DFT results

In7NAs6 (R3m) | r2SCAN | ΔHf: -0.24 eV/atom
MoTaGe2Si2 (C2/m) | MACE-MPA-0 (machine-learned potential) | shear modulus (VRH average): 129.3 GPa | modulus of elasticity (Hill average): 311.8 GPa | Poisson's ratio from the Hill-averaged bulk and shear moduli: 0.206 | longitudinal wave speed cL in a polycrystal: 6.284 km s⁻¹ | transverse acoustic velocity vT in polycrystalline form: 3.825 km s⁻¹ | Debye temperature derived from elastic moduli: 510.3 K
Si (Ia-3), +1.5% biaxial strain in the (110) plane | optPBE-vdW | average volume per atom: 19.2 Å³/atom; vs experiment: unstrained Si (Ia-3): volume = 18.26 Å³/atom (diffraction)
AlZnPdRh (P4mm) | WC | N(E) within ~0.2 eV of EF: 0.319 states/eV per atom | Fermi velocity averaged over the Fermi surface: 5.771 10⁵ m/s